Calculated properties

Compound	Symmetry	Case	experiment	Functional	Remark	Result
ordered CoNiSn0.5Si3.5	Fmm2	-	-	GFN1-xTB (tight binding)	-	volume 14 Å³/atom
Cu2ZnSnO4	P-3m1	(0001) biaxial strain, ε∥ = -1.5%, ε⊥ = 0	-	SevenNet-0 (machine-learned potential)	-	energy relative to the unstrained cell 3.984 meV/atom; mean in-plane stress, positive in tension -3.217 GPa
CdSnO2	P4mm	in the MgSnO2 lattice	-	rev-vdW-DF2	-	calculated band gap 0.5 eV
NaHF2	R-3m	ε_[0001] = -3.6%, uniaxial	-	HSE06@PBE	-	calculated band gap 9.0 eV
YSc2InN4	I-4m2	-	-	PBEsol	-	mean electron effective mass 0.28 m_e
TiO2-II	Pbcn	-	a = 4.531, b = 5.501, c = 4.906 Å (powder, on the paper's own axes), density 4.37 g/cm³ (srilankite)	PBEsol	-	lattice constant a 4.541 Å; lattice constant b 5.498 Å; lattice constant c 4.886 Å; density 4.349 g/cm³; mean distance to the nearest neighbour 1.871 Å
Ni2Cu3Al3	C2/m	-	-	EAM (force field)	-	volume 13 Å³/atom
Sb2Te3	Pnma	-	-	PBE+D3(BJ)	-	calculated smallest direct gap 0.415 eV
GaBNP	P3m1	-	-	PBEsol	-	volume 12 Å³/atom
C11b WSi2	-	ε_[001] = -1%, uniaxial	-	PBEsol	-	lowest optical phonon at the zone centre (negative if imaginary) 263.1 cm⁻¹
Mn2NbVO7	Ima2	-	-	r2SCAN	-	largest spin moment on one atom 4.550 μB
ordered CoNiGe0.5Si1.5	Pm	-	-	PBE	-	density of states within about 0.2 eV of the Fermi level 0.347 states/eV per atom
ordered Ba0.5Sr0.5TiO3	Fm-3m	(001) in-plane biaxial strain of -1.5%	-	PBE	-	energy relative to the unstrained cell 6.277 meV/atom; mean in-plane stress, positive in tension -5.314 GPa
NaSn3	Pm-3m	-	-	r2SCAN	doubtful	mean Fermi velocity 7.451 10⁵ m/s
TaAs	I41md	-	-	SCAN	-	volume 17 Å³/atom
rock-salt BaS	Fm-3m	-	-	PBE	-	hole mass (harmonic mean over directions) 0.591 m_e
NbWMo2Se8	P3m1	-	-	PBE+D3(BJ)	-	density of states within about 0.4 eV of the Fermi level 0.217 states/eV per atom
Cu2CdGeSe4	I-42m	-	-	r2SCAN	-	lowest optical phonon at the zone centre (negative if imaginary) 46.84 cm⁻¹
antiperovskite Y3InC	-	(110) in-plane biaxial strain of +1.2%	-	r2SCAN	-	volume 24 Å³/atom
Ba2ZrSnO6	Fm-3m	-	-	RPBE	-	mean electron effective mass 0.45 m_e
rutile SnO2	P42/mnm	ε_[100] = -1.5%, uniaxial	-	PW91	-	lowest optical phonon at the zone centre (negative if imaginary) 109.1 cm⁻¹
rock salt AlSb	Fm-3m	-	AlSb (F-43m): volume 28.86 Å³/atom (diffraction)	WC	-	volume 23 Å³/atom
Co2NiAg	R3m	-	-	MACE-MPA-0 (machine-learned potential)	-	elastic constant C44 50.80 GPa; Poisson's ratio (Hill average) 0.314; longitudinal speed of sound in a polycrystal 5.122 km/s; transverse speed of sound in a polycrystal 2.670 km/s; elastic Debye temperature 379.7 K
cubic Ag2O	Pn-3m	(110) in-plane biaxial strain of -1.6%	unstrained Ag2O (Pn-3m): volume 17.50 Å³/atom (diffraction)	MACE-MPA-0+D3(BJ) (machine-learned potential)	-	volume 18 Å³/atom
NiCuAl2	R3m	-	-	PET-OMat-S (machine-learned potential)	-	elastic constant C44 47.86 GPa; Poisson's ratio (Hill average) 0.332; longitudinal speed of sound in a polycrystal 5.707 km/s; transverse speed of sound in a polycrystal 2.859 km/s; elastic Debye temperature 402.3 K
vacancy-ordered double perovskite Rb2PtBr6	Fm-3m	in the K2PtBr6 lattice	-	PBE	-	mean distance to the nearest neighbour 2.776 Å; mean distance from the Rb site to its 12 nearest neighbours 3.739 Å
4H hexagonal Ag	-	-	-	LDA	doubtful	mean Fermi velocity 13.53 10⁵ m/s
MnFePtNi9	Amm2	+2.4% biaxial strain in the (001) plane	-	PBE	-	density of states within about 0.4 eV of the Fermi level 1.119 states/eV per atom; spin polarisation near the Fermi level -44.60 %; largest spin moment on one atom 3.271 μB
FePd	Pm-3m	-	-	EAM (force field)	not the ground state	bulk modulus 170 GPa
LiSbSe2	I41/amd	(100) in-plane biaxial strain of +1.5%	-	r2SCAN	-	energy relative to the unstrained cell 3.318 meV/atom; mean in-plane stress, positive in tension 1.557 GPa
C2Si	P3m1	-3.6% biaxial strain in the (0001) plane	-	r2SCAN	-	calculated smallest direct gap 3.181 eV
B2 KI	-	-	KI (Fm-3m): highest zone-centre phonon 101 cm⁻¹ (film, far-infrared transmission)	PBE	without LO-TO splitting	highest zone-center phonon frequency 64 cm-1